First-principles data

Formula & Symmetry & Case & Functional & Remark & Result & measured \\
\hline
Pt2LuSi2 & I4/mmm & in the unit cell of LuCr2Si2 & r2SCAN & without LO-TO splitting & highest zone-center phonon 506 cm⁻¹ & - \\
GaInSe2Te & Cm & -1.5% (001) biaxial strain & r²SCAN+D3(BJ) & - & volume 27.3 Å³ per atom & - \\
SnCuBa & P-6m2 & - & PBEsol & without LO-TO splitting & highest zone-center phonon 189 cm⁻¹ & - \\
NiZrO3 & R-3 & +1.5% biaxial strain in the (10-10) plane & HSE06 & without LO-TO splitting & highest zone-center phonon 664 cm⁻¹ & - \\
AlPd3 & P63/mmc & - & SCAN & doubtful: it includes the strain energy of another functional's geometry & formation energy -0.67 eV per atom & - \\
BaP2O6 & P-31m & - & PBEsol & - & volume 11.7 Å³ per atom & BaP2O6 (P212121): volume 13.95 Å³/atom (293 K, diffraction) \\
InSc2N3 & I4/mmm & - & PBEsol on HSE06 bands + SOC & doubtful & hole mobility at 300 K (in the basal plane) 215.4 cm²/(V s); hole mobility at 300 K (along c) 3.139 cm²/(V s); hole mobility at 300 K (in the strained plane, on average) 215.4 cm²/(V s); hole mobility at 300 K (normal to the strained plane) 3.139 cm²/(V s) & - \\
WIn2O6 & P-31m & - & HSE12+SOC & - & theoretical band gap 4.51 eV & - \\
AlAuInSc & Pmmm & - & PBEsol & - & volume 18.5 Å³ per atom & - \\
Ti2PdAgAl2 & P-6m2 & - & PBEsol & without LO-TO splitting & highest zone-center phonon 315 cm⁻¹ & - \\
NiRuSrSi2 & I-4m2 & - & r2SCAN & - & formation energy -0.66 eV per atom & - \\
Sn5SSe3Te & R3m & - & SevenNet-l3i5 (machine-learned potential) & - & elastic constant C44 17.12 GPa; Poisson's ratio (Hill average) 0.322; longitudinal speed of sound in a polycrystal 3.059 km/s; transverse speed of sound in a polycrystal 1.569 km/s; elastic Debye temperature 171.4 K & - \\
ordered Hf0.5Zr0.5O2 & I-4m2 & external pressure of 5 GPa & r2SCAN & - & lattice constant a 3.972 Å; lattice constant c 10.46 Å; density 6.716 g/cm³; mean distance to the nearest neighbour 2.046 Å; shortest distance from Hf to its first shell of neighbours 2.041 Å; longest distance from Hf to its first shell of neighbours 2.101 Å & - \\
RuSrTeO6 & P312 & external pressure of 5 GPa & vdW-DF2 & - & magnetic moment 0.22 μB per atom & - \\
Cd3STe2 & Cmc21 & - & PBEsol+D3(BJ) & - & theoretical smallest direct gap 0.697 eV & - \\
Be4IrIn & F-43m & - & r2SCAN & doubtful: the gap is so narrow that the bands may be inverted & hole mass (harmonic mean over directions) 0.195 m_e & - \\